Calculated properties

With DFT-PBEsol, we obtain for Ga1 In1 P1 Sb1 (P3m1) (+1.2% biaxial strain in the (0001) plane) (remark: without LO-TO splitting) a highest Γ-point phonon frequency of 323 1/cm. With DFT-PBEsol, we obtain for W3Ta3PtAg (Pmmm) (-2.25% biaxial strain in the (001) plane, other dimensions held) a density of states N(E) averaged over approximately EF ± 0.2 eV of 0.764 states/eV per atom, a total energy per atom referenced to zero strain of 31.36 meV/atom and an average of the two in-plane principal stresses (tension taken as positive) of -14.48 GPa. With DFT-PBEsol, we obtain for Cd1 Se2 Zn1 (P6_3mc) (-3% biaxial strain in the (0001) plane) a strain component in the direction normal to (0001) of 2.263 %. Calculations on Fe1 Mn1 O6 Sr2 (P4/mmm) with DFT-PBE yield a density of states N(E) averaged over approximately EF ± 0.2 eV of 0.150 states/eV per atom, a spin polarization around the Fermi energy of 18.14 % and a max. atomic spin moment ms of 3.422 μ_B. With vdW-DF2, we obtain for Al1 Ga1 N2 (P3m1) a direction-averaged hole mass mh (harmonic mean) of 0.672 m_e. With DFT-PBEsol, we obtain for BaSrMnWO6 (F-43m) (at 4 GPa) (remark: doubtful) a lattice parameter a of 7.868 Å, a volumetric mass density of 7.634 g/cm3, a distance from oxygen to the closest atom in its first coordination shell of 1.940 Å, a maximum first-shell bond length around oxygen of 1.993 Å and a dilatation ΔV/V of -7.427 %. With DFT-PBE, we obtain for Mn1 Na5 O4 (Pmn2_1) (spins alternating (001) planes) a magnetization M of 0.00 μB/atom. With SevenNet-0 (machine-learned potential), we obtain for InGa3O6 (Cm) (+1.5% uniaxial strain along [010]) a mean atomic volume of 12.0 Å3/atom. With rigid-ion Morse (force field), we obtain for Ge1 O8 Ti3 (C2/m) an incompressibility of 239 GPa. With DFT-r2SCAN, we obtain for Bi1 Mg3 Sb1 (P3m1) (-0.8% biaxial strain in the (0001) plane) a lowest q = 0 optical phonon frequency ν_opt (minus sign if imaginary) of 68.42 1/cm. Calculations on alpha-SnSe (Pnma) (+2.25% uniaxial strain along [010], other dimensions held) with DFT (LDA) yield an electron effective mass m* of 0.15 m_e. Calculations on Pb1 Si6 Sn1 (R3m) (on the lattice of SnGeSi6) with DFT-PBE yield an incompressibility of 79 GPa. With DFT-PBEsol, we obtain for Ga1 In3 P4 (Amm2) (+3.38% shear strain between [100] and [010]) an average nearest-neighbor distance of 2.453 Å, a distance from phosphorus to the closest atom in its first coordination shell of 2.389 Å and a maximum first-shell bond length around phosphorus of 2.563 Å. Calculations on Al2 Ga1 N3 (P3m1) with LAK yield a mean atomic volume of 10.9 Å3/atom. Calculations on Ni3 Si8 Zr1 (C222) with DFT-PBEsol yield a volumetric mass density of 5.097 g/cm3, an average nearest-neighbor distance of 2.460 Å, a lattice parameter a of 4.755 Å, a b lattice parameter of 8.774 Å, a c-axis length of 7.683 Å and a mean first-shell distance at the Ni site of 2.736 Å. Calculations on Ag1 Cr2 Cu1 O4 (C2/m) (+6.75% shear strain between [100] and [010]) with DFT-PBEsol yield a magnetization M of 0.75 μB/atom. With DFT-PBEsol, we obtain for As1 Br2 Ge2 Rb1 (P-6m2) an arithmetic mean of the Voigt and Reuss shear moduli of 16.60 GPa, an E_VRH of 43.18 GPa, a C11 of 48.27 GPa, a C12 of 26.05 GPa, a C13 of 27.41 GPa and a C33 of 72.04 GPa. As measured, Zr (P63/mmc) has a volume of 23.28 Å³/atom (diffraction). Calculations on alpha-Zr (P63/mmc) with MEAM (force field) yield a mean atomic volume of 23.2 Å3/atom. With DFT (LDA), we obtain for Al4 Mo1 Ti1 (F222) a density of states N(E) averaged over approximately EF ± 0.2 eV of 1.123 states/eV per atom, a spin polarization around the Fermi energy of 1.19 % and a max. atomic spin moment ms of 0.173 μ_B. Calculations on In8 S6 Se1 Te1 (Cm) (-1.5% biaxial strain in the (010) plane, other dimensions held) with DFT-PBE yield an average nearest-neighbor distance of 2.567 Å, a distance from selenium to the closest atom in its first coordination shell of 2.653 Å and a maximum first-shell bond length around selenium of 2.687 Å. With DFT-PBEsol, we obtain for Hf1 O4 W1 (P4/mmm) (-0.75% uniaxial strain along [001]) a lattice parameter a of 3.545 Å, a c-axis length of 4.831 Å, a volumetric mass density of 11.66 g/cm3, an average nearest-neighbor distance of 2.128 Å, a distance from hafnium to the closest atom in its first coordination shell of 2.171 Å and a maximum first-shell bond length around hafnium of 2.171 Å. Calculations on AlBN2 (Amm2) (at 1 GPa) with rVV10 yield a lattice parameter a of 6.393 Å, a b lattice parameter of 2.785 Å, a c-axis length of 15.00 Å, a volumetric mass density of 2.455 g/cm3, an average nearest-neighbor distance of 1.563 Å and a distance from nitrogen to the closest atom in its first coordination shell of 1.386 Å. With DFT (LDA), we obtain for Al1 Co1 Ta1 (Cmmm) a density of states N(E) averaged over approximately EF ± 0.2 eV of 0.796 states/eV per atom. With revTPSS, we obtain for Ca1 S1 Sr1 Te1 (R3m) an enthalpy of formation of -1.99 eV/atom. Calculations on CaZn3S3Se (P3m1) with PET-OMat-S (machine-learned potential) (remark: without LO-TO splitting) yield a highest Γ-point phonon frequency of 349 1/cm. With DFT-PBE, we obtain for a sheet of Bi2Se3 (+3% biaxial strain in its plane) a lowest q = 0 optical phonon frequency ν_opt (minus sign if imaginary) of 35.54 1/cm. With DFT (LDA), we obtain for C1 Mo1 N1 Ti1 (P3m1) an enthalpy of formation of -0.97 eV/atom. Calculations on N2 S2 Sc2 Zr1 (P-6m2) with DFT-HSE06 yield a computed lowest direct band-gap energy E_dir of 1.904 eV. With PET-OMat-S (machine-learned potential), we obtain for Ba2 Cu1 Se6 W1 (I4/m) a lowest q = 0 optical phonon frequency ν_opt (minus sign if imaginary) of -55.19 1/cm. Calculations on Co2 Nb1 Ni1 (P4/mmm) with DFT-PBEsol (remark: without LO-TO splitting) yield a highest Γ-point phonon frequency of 270 1/cm. Calculations on Mo1 N3 W2 (Imm2) (+2.4% biaxial strain in the (001) plane, other dimensions held) with DFT-r2SCAN yield an average nearest-neighbor distance of 2.182 Å, a distance from tungsten to the closest atom in its first coordination shell of 2.161 Å and a maximum first-shell bond length around tungsten of 2.269 Å. With DFT-r2SCAN, we obtain for O4 P1 Sc1 (I-4) an enthalpy of formation of -3.02 eV/atom.